{"compound": "CsScS2", "space_group": "P63/mmc", "system": "at 0.5 GPa", "method": "PET-OMAD-S (machine-learned potential)", "V/N [A^3/atom]": 24.5}
{"compound": "trigonal CdHfN2", "space_group": "P3m1", "method": "GGA-PBEsol", "V/N [A^3/atom]": 13.4}
{"compound": "MgCd2SSe2", "space_group": "P3m1", "method": "GGA-PBEsol", "V/N [A^3/atom]": 20.8}
{"compound": "monoclinic GaNbO4", "space_group": "C2/m", "system": "(001)-plane biaxial strain: +1.5%", "method": "r²SCAN", "V/N [A^3/atom]": 12.7, "measured": "unstrained GaNbO4 (C2): volume = 12.59 Å³/atom (diffraction)"}
{"compound": "SnF4", "space_group": "C2/c", "system": "at 4 GPa", "method": "rVV10", "V/N [A^3/atom]": 11.2, "measured": "SnF4 (I4/mmm) at ambient pressure: volume = 13.01 Å³/atom (diffraction)"}
{"compound": "tetragonal Cu5Ni3", "space_group": "P4mm", "method": "EAM (force field)", "V/N [A^3/atom]": 11.5}
{"compound": "NbSi2O6", "space_group": "P-31m", "system": "+0.75% uniaxial strain along [0001]", "method": "PET-MAD-S 1.6 (machine-learned potential)", "V/N [A^3/atom]": 9.1}
{"compound": "cubic CrH6Rb3", "space_group": "Fm-3m", "method": "GGA-PBEsol", "V/N [A^3/atom]": 16.6}
{"compound": "orthorhombic MgSTe3Zn3", "space_group": "Amm2", "system": "-2% axial strain in the [100] direction", "method": "GGA-PBEsol", "V/N [A^3/atom]": 26.5}
{"compound": "monoclinic InS3Sn", "space_group": "C2/m", "method": "rev-vdW-DF2", "V/N [A^3/atom]": 24.8}
{"compound": "cubic GeSc2Se4", "space_group": "Fd-3m", "method": "GGA-PBEsol", "V/N [A^3/atom]": 25.0}
{"compound": "orthorhombic AlGa3Hg2In2", "space_group": "Immm", "method": "OFR2", "V/N [A^3/atom]": 21.4}
{"compound": "Hf3Zr3GaBi2", "space_group": "P-62m", "system": "+3% biaxial strain in the (11-20) plane", "method": "GGA-PBEsol", "V/N [A^3/atom]": 22.5}
{"compound": "orthorhombic Co5Ge6Pd3Sn2Sr4", "space_group": "Fmm2", "method": "MACE-MPA-0 (machine-learned potential)", "V/N [A^3/atom]": 19.2}
{"compound": "trigonal CoMn", "space_group": "P3m1", "system": "(10-10)-plane biaxial strain: -2.4%", "method": "MEAM (force field)", "V/N [A^3/atom]": 11.3}
{"compound": "Cd4HgSe2Te3", "space_group": "R3m", "method": "GGA-PBEsol", "V/N [A^3/atom]": 31.9}
{"compound": "hexagonal C2PbSiTi4", "space_group": "P-6m2", "method": "PET-OMAD-S (machine-learned potential)", "V/N [A^3/atom]": 13.9}
{"compound": "orthorhombic Bi9Cd4Sr9", "space_group": "Pbam", "system": "(010)-plane biaxial strain: -1%", "method": "MACE-MPA-0 (machine-learned potential)", "V/N [A^3/atom]": 35.1}
{"compound": "tetragonal CoNi2Ti", "space_group": "P4/mmm", "system": "(001)-plane biaxial strain: -1%", "method": "SevenNet-l3i5 (machine-learned potential)", "V/N [A^3/atom]": 11.6}
{"compound": "rhombohedral Ag2Br6W", "space_group": "R-3", "system": "(0001)-plane biaxial strain: +1.5%", "method": "DFT-LDA", "V/N [A^3/atom]": 25.4}
{"compound": "orthorhombic BeGe2N4Zn", "space_group": "Aem2", "method": "r²SCAN", "V/N [A^3/atom]": 10.3}
{"compound": "tetragonal Br5HfIK2", "space_group": "I4mm", "method": "r2SCAN+rVV10", "V/N [A^3/atom]": 33.6}
{"compound": "monoclinic MnRh2Se4", "space_group": "C2/m", "method": "SevenNet-l3i5 (machine-learned potential)", "V/N [A^3/atom]": 20.5}
{"compound": "trigonal F6MgSn", "space_group": "P312", "method": "HSE", "V/N [A^3/atom]": 12.8}
{"compound": "monoclinic Cu4GeMg2S6Se2Si", "space_group": "Cm", "system": "at 20 GPa", "method": "r²SCAN", "V/N [A^3/atom]": 15.9}
{"compound": "hexagonal CdSeSnTe", "space_group": "P6_3mc", "method": "rev-vdW-DF2", "V/N [A^3/atom]": 33.5}
{"compound": "orthorhombic Li2SnTe3", "space_group": "Imm2", "method": "GGA-PBEsol", "V/N [A^3/atom]": 31.6}
{"compound": "CsCl-type MnPd", "system": "(001)-plane biaxial strain: +1.2%", "method": "PET-OMat-S (machine-learned potential)", "remark": "not the ground state", "V/N [A^3/atom]": 15.2, "measured": "unstrained MnPd (Pm-3m): volume = 15.63 Å³/atom (diffraction)"}
{"compound": "orthorhombic PdTe5", "space_group": "Cmmm", "method": "r²SCAN", "V/N [A^3/atom]": 31.1}
{"compound": "trigonal PbSe2Sn2Te", "space_group": "P3m1", "method": "r²SCAN", "V/N [A^3/atom]": 29.7}
{"compound": "tetragonal CuFe2InS4", "space_group": "I-42m", "system": "(001)-plane biaxial strain: -0.75%", "method": "SevenNet-0 (machine-learned potential)", "V/N [A^3/atom]": 20.3}
{"compound": "SrPt2GaAl", "space_group": "I-4m2", "method": "r²SCAN", "V/N [A^3/atom]": 19.9}